Compound; Symmetry; System; experiment; Functional; Result
simple cubic Bi; -; -; Bi (R-3m): volume = 35.39 Å³/atom (diffraction); SevenNet-0 (machine-learned potential); atomic volume 35.3 Å³ per atom
Na3BN2; P21/c, #14; (100) in-plane biaxial strain of -0.8%; -; r²SCAN; orientationally averaged effective hole mass (harmonic average) 3.108 m_0